We ran optB88-vdW on LaTaO4 in I-4m2 (+1% uniaxial strain along [110], other dimensions held) and found that its calculated Eg (direct) is 2.847 eV.
We ran PBE0@PBE on SrBaZr2O6 in P4/mmm and found that its calculated Eg (direct) is 6.126 eV.
When tetragonal KHF2 (+1.5% uniaxial strain along [110], other dimensions held) is calculated with GGA-PBEsol, the calculated Eg (direct) is 7.081 eV.
We ran r²SCAN on SnSi2O6 in C2 (on the lattice of Si2GeO6) and found that its calculated Eg (direct) is 4.229 eV.
When GeSiO4 in P-421m (-1% biaxial strain in the (001) plane) is calculated with HSE06@PBE, the calculated Eg (direct) is 5.095 eV.
When Mg2Cd3Zn3O8 in P3m1 (+2.4% uniaxial strain along [0001], other dimensions held) is calculated with GGA-PBE, the calculated Eg (direct) is 0.350 eV.
We ran GGA-PBEsol on a free-standing 2D crystal of MoO3 (+2% biaxial strain in its plane) and found that its calculated Eg (direct) is 2.815 eV.
When matlockite-type SrFBr is calculated with B3LYP, the calculated Eg (direct) is 6.845 eV.
When Ga2AlAs3 in Imm2 (+0.8% biaxial strain in the (001) plane) is calculated with GLLB-SC, the calculated Eg (direct) is 1.482 eV.
Measurements on SiO2 (P42/mnm) find an optical gap of 8.75 eV (single crystal, 290 K, optical absorption threshold). We ran HSE06@PBE on alpha-quartz SiO2 in P3_121 and found that its calculated Eg (direct) is 8.092 eV.
When TiSnS4 in I-4 (-1.5% uniaxial strain along [001]) is calculated with DFT-LDA, the calculated Eg (direct) is 1.170 eV.
In experiments on La2O3 (C-form, Ia-3), the optical gap is 5.6 eV (film, onset of strong absorption, UV absorption edge). When hexagonal La2O3 in P-3m1 (-3% biaxial strain in the (0001) plane) is calculated with r2SCANh+D4, the calculated Eg (direct) is 5.181 eV.
We ran revTPSS on Zn7Se2Te5 in R3m (-2.4% biaxial strain in the (0001) plane) and found that its calculated Eg (direct) is 0.674 eV.
We ran r²SCAN on Pb2OF2 in C2/m (on the lattice of Sn2OF2) and found that its calculated Eg (direct) is 3.073 eV.
We ran PW91 on HfZrSi2O8 in Pm (on the lattice of HfZrTi2O8) and found that its calculated Eg (direct) is 3.999 eV.
We ran r²SCAN on Cd3Se2Te in P6_3mc and found that its calculated Eg (direct) is 0.603 eV.
When AlGaZnO4 in Imma is calculated with HSE06@PBE, the calculated Eg (direct) is 5.073 eV.
We ran WC on Pb2HfTiO6 in P4/mmm and found that its calculated Eg (direct) is 1.654 eV.
When GeBiSb3Te7 in P3m1 is calculated with HSEsol (remark: doubtful: the step to a band edge, which was taken from another method's bands, may not hold here), the calculated Eg (direct) is 0.378 eV.
When Cs2TaNbO6 in P4/mmm is calculated with r²SCAN, the calculated Eg (direct) is 1.715 eV.
When HgSO4 in Pmn2_1 (on the lattice of CdSO4) is calculated with GGA-PBE, the calculated Eg (direct) is 1.853 eV.
In the lab, MgZnO2 (alloy, P63mc) shows a band gap of 4.5 eV (film). We ran HSE on MgZnO2 in P4/mmm (-1% uniaxial strain along [100]) and found that its calculated Eg (direct) is 4.988 eV.
As measured, CuInTe2 (I-42d) has a band gap of 0.98 eV. When chalcopyrite-type CuInTe2 is calculated with GGA-PBE, the calculated Eg (direct) is 0.263 eV.
When Cd3ZnS4 in P3m1 (+2.4% biaxial strain in the (0001) plane, other dimensions held) is calculated with HSE06@PBE, the calculated Eg (direct) is 2.285 eV.